First-principles data

We ran DFT-PBEsol on a (001)-oriented surface of Si2 Ta1 (space group No. 139) (12.2 Å slab) and found that its specific surface energy is 2.15 J/m².

When Cd2 S1 Se1 (space group No. 166) is calculated with PBE+D4 (remark: doubtful: it includes the strain energy of another functional's geometry), the formation energy per atom is -0.56 eV/atom.

We ran DFT-PBEsol on a (111) film of Co (about 8 Å thick, with Fe for the outermost Co) and found that its average nearest-neighbor distance is 2.439 Å, its z$_{max}$ − z$_{min}$ of the atomic positions is 6.099 Å and its nearest-neighbor distance between a substituted site and the rest of the film is 2.501 Å.

When the (010) surface of IrNiGe2 (space group P21/m) (3.6 Å film) is calculated with PW91, the specific surface energy is 1.23 J/m².

We ran LAK on Co1 Fe1 Ni2 (space group No. 8) and found that its net magnetic moment μ is 1.59 μ_B/atom.

When the (111) surface of Cs2SnI6 (space group Fm-3m) (6.7 Å film) is calculated with DFT-r2SCAN, the IP is 5.94 eV. Measurements on Cs2SnI6 (Fm-3m) find an ionisation energy of 5.94 eV (powder, 300 K, UPS).

We ran DFT-PBEsol on a (001) film of HfTiO4 (about 7 Å thick (on the ordered crystal's own axes), with Se for the outermost O) and found that its average nearest-neighbor distance is 2.040 Å, its z$_{max}$ − z$_{min}$ of the atomic positions is 7.346 Å and its nearest-neighbor distance between a substituted site and the rest of the film is 2.484 Å.

We ran DFT-PBEsol on Ag1 Cu2 Sn2 (space group No. 12) and found that its shortest interatomic distance d$_{min}$ is 2.604 Å.